Calculated properties

Formula	Symmetry	Case	Functional	Remark	Result	measured
rhombohedral ZnPb4Se4S4	R3m	-	DFT (PBE)	-	theoretical band gap 0.00 eV	-
monoclinic La4Y2O9	C2/m	ε_biax = +3% in the (001) plane, all other strains zero	DFT (PBE)	-	harmonic mean of the directional hole effective masses 1.511 m_0; energy relative to the unstrained structure 18.45 meV atom⁻¹; mean biaxial stress (tension positive) 5.948 GPa	-
WMoSe4	-	sheet, uniaxially strained in-plane by +1.2%, normal to a shortest lattice vector	Stillinger-Weber (force field)	-	energy relative to the unstrained structure 1.585 meV atom⁻¹; in-plane uniaxial stress (+ tensile, − compressive) 1.348 N/m	-
orthorhombic Sc6YN7	Immm	-	r2SCAN meta-GGA	-	theoretical band gap 0.37 eV	-
rhombohedral cadmium dichloride	R-3m	-	r²SCAN+rVV10	-	max. Γ phonon freq. (computed cell) 239.6 1/cm	-
orthorhombic Ni11Zn2O13	Immm	-	PBE+U	-	ΔHf -1.29 eV atom⁻¹	-
tetragonal ThRu2Ge2	I4/mmm	-0.8% [110] uniaxial strain	rev-vdW-DF2	-	density of electronic states g(E) within roughly 0.2 eV on either side of the Fermi level 0.486 states/eV per atom	-
cubic Li5BiO	F-43m	P = 4 GPa	PET-OMAD-S+D3(BJ) (machine-learned potential)	-	atomic volume 14.0 Å³ per atom	-
cubic barium metatitanate	Pm-3m	under biaxial strain of +2.4% in the (111) plane	rSCAN	-	atomic volume 13.3 Å³ per atom	unstrained BaTiO3 (Pm-3m): volume = 12.86 Å³/atom (diffraction)
Ga5Sb4As	R3m	-	DFT (PBEsol)	-	atomic volume 27.4 Å³ per atom	-
LiCl	P63mc	-	WC	-	atomic volume 20.6 Å³ per atom	LiCl (Fm-3m): volume = 17.00 Å³/atom (diffraction)
Ruddlesden-Popper Sr2ZrO4	I4/mmm	+1.6% biaxial strain in the (001) plane	r2SCAN meta-GGA	-	lattice strain perpendicular to the (001) planes -0.961 %	-
orthorhombic PdAgSn8	C222	-	MACE-MPA-0 (machine-learned potential)	without LO-TO splitting	ω_max(Γ) 138 1/cm	-
TaW2	Fmmm	-2.4% biaxial strain in the (001) plane	DFT (PBE)	without LO-TO splitting	ω_max(Γ) 188 1/cm	-
monoclinic GeSi3O8	C2/m	P = 6 GPa	DFT (PBEsol)	-	CBM effective mass 0.47 m_0	-
monoclinic MnFeCo2	P2/m	under uniaxial strain of +3% in the [100] direction, other dimensions fixed	DFT (PBE)	-	avg. NN distance rNN 2.458 Å; minimum first-shell coordination distance d_min of Fe 2.451 Å; maximum first-shell bond length around iron 2.550 Å	-
TiSi	Cmmm	+4.5% biaxial strain in the (010) plane, other dimensions held	DFT (PBEsol)	-	lowest zone-centre optic mode frequency (negative when imaginary) 127.4 1/cm	-
delta2-molybdenum mononitride	-	-	PET-MAD-S 1.6 (machine-learned potential)	without LO-TO splitting	ω_max(Γ) 635 1/cm	-
Ge3Si3N8	R3	-	PBE+D3	doubtful: it includes the strain energy of another functional's geometry	ΔHf -0.54 eV atom⁻¹	-
rhombohedral calcium metastannate	R-3	P = 12 GPa	HSE06@PBE	-	theoretical direct gap Eg,dir 5.458 eV	-
monoclinic GeSi2N4	Cc	under biaxial strain of -3% in the (001) plane	DFT (PBE)	-	CBM effective mass 0.61 m_0	-
tetragonal Al2PSb	P-4m2	-	B3PW91	-	theoretical direct gap Eg,dir 1.673 eV	-
orthorhombic WSnSi	Cmcm	in the WGeSi lattice	DFT (PBEsol)	doubtful	density of electronic states g(E) within roughly 0.2 eV on either side of the Fermi level 0.108 states/eV per atom	-
monoclinic LiCoF4	P21/c	-	PBE0	not the ground state	theoretical band gap 4.74 eV	-
rhombohedral Sb2SSeTe	R3m	ε_biax = +1.5% in the (0001) plane, all other strains zero	PBE+D3	-	harmonic mean of the directional hole effective masses 0.237 m_0; energy relative to the unstrained structure 4.328 meV atom⁻¹; mean biaxial stress (tension positive) 1.588 GPa	-
trigonal AgInGa2C2	P-3m1	P = 3 GPa	r2SCAN meta-GGA	-	theoretical band gap 0.00 eV	-
orthorhombic SrCaTi2O6	Cmcm	-	DFT (PBEsol)	-	maximum first-shell bond length around titanium 1.964 Å	-
orthorhombic ScGaO3	Pnma	+0.75% [001] uniaxial strain	DFT (PBE)	-	maximum first-shell bond length around gallium 2.062 Å; strain averaged over the two transverse directions -0.250 %	-
HfZrN2Br2	-	sheet, uniaxially strained in-plane by +1.5%, normal to a shortest lattice vector	DFT (PBEsol)	-	harmonic mean of the directional hole effective masses 1.552 m_0; energy relative to the unstrained structure 1.699 meV atom⁻¹; in-plane uniaxial stress (+ tensile, − compressive) 2.024 N/m	-
orthorhombic LiTa2O5	Cmcm	-	DFT-LDA	-	ρ 6.958 g/cm^3; avg. NN distance rNN 1.863 Å; lattice parameter along the a axis 3.977 Å; lattice constant b 9.523 Å; c 11.31 Å; average first-shell bond length around the Ta site 1.752 Å	-
neighborite (sodium magnesium trifluoride)	-	under biaxial strain of +0.75% in the (001) plane	DFT (PBEsol)	-	lowest zone-centre optic mode frequency (negative when imaginary) 89.02 1/cm; ⟨ε∞⟩ 1.985; static refractive index n(0) averaged over directions 1.409	unstrained NaMgF3 (neighborite, Pnma): refractive index = 1.364 (at 589 nm, mean index)
tetragonal MnFe2Ni3	P4/mmm	under biaxial strain of -1% in the (001) plane	MACE-MPA-0 (machine-learned potential)	-	atomic volume 11.4 Å³ per atom	-